DFT results

* GdY2Zn6Al6 (Fmmm): HSE computed VBM–CBM gap 0.00 eV
* Hf6AlGaN2 (Amm2): GGA-PBEsol volume 16.1 Å3/atom
* Ga4Al3Sb2As5 (R3m): vdW-DF-cx (remark: doubtful: it includes the strain energy of another functional's geometry) heat of formation -0.28 eV per atom
* Zr3TiSe8 (Immm): PET-OMat-S (machine-learned potential) ω_max(Γ) of the simulation cell 273.4 cm⁻¹, energy relative to the Cmmm ordering 0.633 meV/atom
* Ba2BiTaO6 (Amm2): r²SCAN volume 16.9 Å3/atom
* MnFe3 (P2/m): PET-OMat-S (machine-learned potential) heat of formation 0.05 eV per atom
* Sr5CaO6 (C2/m), -2% equibiaxial strain in (010): HSE volume 16.2 Å3/atom
* BaCuSF (P4/nmm): GLLB-SC harmonic mean of the directional hole effective masses 1.001 m_e
* Sr3Ge2O7 (Cmcm), on the lattice of Sr3Sn2O7: HSE computed VBM–CBM gap 2.16 eV
* CsMg3ZnPAs2 (Pmm2), -0.5% equibiaxial strain in (010): r2SCAN+rVV10 absorption edge at α = 10 μm⁻¹ 2.670 eV, reflectance at 589 nm 27.43 %, refractive index n (λ = 589 nm) 3.192, extinction coefficient k at 589 nm 0.136, refractive index n (λ = 193 nm) 1.174, extinction coefficient k at 193 nm 2.116
* FeNi4PdSb (P4/mmm): MACE-MPA-0 (machine-learned potential) C44 80.91 GPa, ω_max(Γ) of the simulation cell 235.0 cm⁻¹, ν (Hill average) 0.317, vL (polycrystal) 5.087 km/s, transverse wave speed cT in a polycrystalline solid 2.634 km/s, Debye characteristic temperature from elastic data 363.7 K
* TaNb6VC4 (P3m1): PET-OMAD-S (machine-learned potential) lowest ω_opt(Γ) (< 0 if imaginary) 28.84 cm⁻¹
* LaInSe2 (Pm): GGA-PBEsol volume 25.5 Å3/atom
* Al7N2P2As3 (Cm): GGA-PBEsol heat of formation -0.56 eV per atom
* Hg3Zn5S5Se3 (P3m1), +0.5% equibiaxial strain in (0001): HSE computed minimum direct energy gap 0.748 eV
* La2Au6Al (P-3m1), uniaxially strained by +0.8% along [0001]: r2SCAN+rVV10+SOC near-Fermi-level density of states (DOS, window half-width ≈ 0.2 eV) 0.425 states/eV per atom
* In3Al2P5 (R3m): optB88-vdW (remark: doubtful) electron effective mass 0.12 m_e
* Zn4MnSe4Te (I-4), at the lattice parameters of Cd4MnSe4Te: HSE B0 24 GPa
* Ti3PtAu2 (P4/mmm): OFR2 (remark: doubtful: it includes the strain energy of another functional's geometry) heat of formation -0.50 eV per atom
* ZrRu3N4 (Cmmm): DFT-LDA computed VBM–CBM gap 0.00 eV
* C2N4O4S3 (C2/c), 4.5 GPa: r2SCAN+rVV10 electron effective mass 2.26 m_e
* chalcopyrite AgAlS2, +1% equibiaxial strain in (100): AM05 volume 21.0 Å3/atom; vs measured: unstrained AgAlS2 (I-42d): volume 20.80 Å³/atom (diffraction)
* BaTeP2O8 (C2/m): GGA-PBEsol computed minimum direct energy gap 3.150 eV
* Ge3Ga2Se3Te3 (R3m): r2SCAN+rVV10 near-Fermi-level density of states (DOS, window half-width ≈ 0.4 eV) 0.196 states/eV per atom
* Sr2LaTaO6 (C2/m): GGA-PBEsol electron effective mass 0.76 m_e
* SrTlO6Br (P312), on the lattice of SrTlO6I: HSE computed minimum direct energy gap 2.367 eV, Voigt–Reuss–Hill shear modulus 31.96 GPa, Hill Young's modulus EH 82.68 GPa, C11 158.6 GPa, C12 84.87 GPa, C13 25.72 GPa
* Rh4BiP3S4 (P1), P1 ordering, 42% unlike pairs: MS0 (remark: doubtful: it includes the strain energy of another functional's geometry) heat of formation -0.60 eV per atom
* NbV3Mo2Si2 (Pmm2), +1.5% uniaxial strain along [010]: r2SCAN+SOC computed VBM–CBM gap 0.00 eV
* ScTiSnN (P-3m1): DFT-LDA near-Fermi-level density of states (DOS, window half-width ≈ 0.2 eV) 0.493 states/eV per atom
* Y4GaInN6 (C2/m): MS2 (remark: doubtful: it includes the strain energy of another functional's geometry) heat of formation -1.15 eV per atom
* InScGe2O7 (C2/m): GGA-PBEsol absorption edge at α = 10 μm⁻¹ 4.267 eV, reflectance at 589 nm 11.91 %, refractive index n (λ = 589 nm) 2.054, extinction coefficient k at 589 nm 0.000, refractive index n (λ = 193 nm) 2.132, extinction coefficient k at 193 nm 0.864
* MgAg2TeSe4 (Imma), +1% biaxial strain in the (010) plane: SevenNet-0 (machine-learned potential) volume 23.4 Å3/atom